First-principles data

compound; space group; theory; remark; incompressibility [GPa]; measured
MgAl2B6; P6/mmm; HSE06; -; 190; -
ZrNiAgAl; No. 164; PET-OMat-S (machine-learned potential); -; 122; -
Cs4OI2; No. 139; PBEsol; -; 11; -
TiAgAl; Immm; PET-OMAD-S (machine-learned potential); -; 110; -
CuInI4; No. 82; PBEsol; -; 9; -
HfNi2Si3; No. 115; SevenNet-l3i5 (machine-learned potential); -; 157; -
Ca3AtI5; No. 146; rVV10; -; 16; -
ScZrP2; I41/amd; PBEsol; -; 127; -
InScB2Sb4; No. 121; MACE-MPA-0 (machine-learned potential); doubtful: it relaxed to a cell whose proportions differ from the given one's by over 8%; 44; -
MgPb2SnSe4; No. 12; PBEsol; -; 55; -
Na2CdBr4; No. 65; MACE-MPA-0 (machine-learned potential); -; 14; -
ordered MgS0.2Se0.8; No. 71; MACE-MPA-0 (machine-learned potential); -; 63; -
Ti8NbVCo2; No. 139; PET-OMat-S (machine-learned potential); doubtful: it relaxed to a cell whose proportions differ from the given one's by over 8%; 123; -
FeCoNi; No. 107; PBEsol; -; 212; FeCoNi (alloy, Fm-3m): bulk modulus 177 GPa (from single-crystal sound velocities)
Ru6Ge2Si; No. 174; MACE-MPA-0 (machine-learned potential); -; 221; -
YGe2NbO8; I-4m2; PET-OMat-S (machine-learned potential); -; 172; -